Simulation summary

Compound; Symmetry; Case; Theory; Result; observed
Zr3HfSTe7; P3m1, no. 156; +1.6% biaxial strain in the (0001) plane; DFT-r2SCAN; average DOS within approximately ±0.4 eV of the Fermi level 0.228 states/eV per atom; -
CdAg2SiS2Se2; C2, no. 5; +1.6% biaxial strain in the (001) plane, other dimensions held; DFT-HSE06; "mean nearest-neighbour distance 2.353 Å; minimum first-shell distance around Cd 2.615 Å; longest Cd–neighbour distance in the first coordination sphere 2.700 Å"; -
In2LaTlCl6; R3, no. 146; -; DFT-HSE06; "computed minimum direct band gap 4.638 eV; orientationally averaged effective hole mass (harmonic average) 2.296 m_e"; -
U2KSe6; Immm, no. 71; -; DFT-PBEsol; atomic volume 26 Å³/atom; volume 27.17 Å³/atom (153 K, diffraction)